Computed values

- orthorhombic LaMg$_{3}$P$_{3}$ (space group #62): r2SCAN+rVV10 calculated band gap 0.81 eV
- tetragonal Zr$_{4}$Cu$_{7}$Al$_{4}$ (space group #121): r2SCAN energy of formation -0.39 eV per atom
- phi-AgIn$_{2}$ (space group #140): PBE volume 23.4 Å³ per atom [lab value: volume = 22.17 Å³/atom (diffraction)]
- orthorhombic Ba$_{3}$LaBi$_{2}$ (space group #63), (100) surface: PBE surface energy 0.26 J/m²
- orthorhombic lead hexafluorozirconate (space group #67), element: F, temperature: 800, vacancies: 0: PET-MAD, by classical dynamics activation energy of F's diffusion in the perfect crystal, in dynamics under a universal potential 1.85 eV
- monoclinic CrVO$_{5}$ (space group #5): r2SCAN density 3.42 g/cm³, cohesive energy 5.34 eV/atom
- MoS$_{2}$–WS$_{2}$ alloy (5% WS$_{2}$) doped with Ta to 10^20.6 cm⁻³, grown at 900 °C, anion share 0.85 and a hydrogen partial pressure of 10^−4 bar, with a post-growth anneal at 675 °C: r2SCAN (remark: hydrogen from H2 or its compound with the anion, whichever gives it the lower chemical potential; an upper limit) log10 of the compensating charge per cm³ 12
- MgBe2MoO6 (space group R-3): HSE06 calculated least direct gap 3.75 eV
- rhombohedral KIO3 (space group R3m): r2SCAN energy of formation -1.02 eV per atom [lab value: KIO3 (P1): formation enthalpy = -508 kJ/mol (298 K)]
- trigonal lead dioxide (space group #164): optB86b-vdW energy of formation -0.81 eV per atom [lab value: PbO2 (rutile, P42/mnm): formation enthalpy = -277 kJ/mol, or -0.957 eV/atom (298 K)]
- beryllium-doped GaAs with a dopant concentration of 10^19.7 cm⁻³, annealed at 400 °C after growth at 900 °C, an anion share of 0.7 and a hydrogen partial pressure of 10^−1 bar: HSE (33% exact exchange) defect energies in mass action (remark: in holes, at the solubility limit) log10 of the doping limit per cm³ 19.91
- junction with 1 atomic layers of BeTe sandwiched between Ca and Ge(110): LDA electron barrier 0.554 eV, work of separation 1.74 J/m², pinning slope S 0.12
- monoclinic InBr$_{2}$F (space group #12): r2SCAN+rVV10 density-of-states mass of the electrons 0.49 mₑ, electron mass in the lightest direction 0.44 mₑ, electron mass in the heaviest direction 0.57 mₑ, electrons' distance to the next band at their edge 1.09 eV, density-of-states mass of the holes 3.74 mₑ, hole mass in the lightest direction 1.18 mₑ
- WZ-Al$_{3}$GaN$_{4}$ layer (thickness d = 10 µm, doping N = 8 × 10¹⁵ cm⁻³): PBE bands corrected to HSE06 with PBE electron-phonon scattering, in energy-diffusion and device equations breakdown voltage 4470 V, peak field at breakdown 5.32 MV/cm
- Pt2SnSb (space group Pnma): r2SCAN density 12.75 g/cm³, energy above competing phases 6 meV/atom, cohesive energy 4.81 eV/atom, states at Fermi level 0.42 per eV per atom
- BaLaCuO4 (space group I4mm): r2SCAN energy of formation -2.43 eV per atom